First-principles data

zinc-blende indium phosphide, uniaxial strain ∥ [001]: +0.75% by GFN1-xTB (tight binding) => average volume per atom 27 Å3/atom [measured: unstrained InP (F-43m): volume 25.27 Å³/atom (diffraction)]
2H-SiC (P63mc), -1.5% biaxial strain in the (10-10) plane by PBE+D3(BJ) => average volume per atom 10 Å3/atom [measured: unstrained SiC (P63mc): volume 10.34 Å³/atom (diffraction)]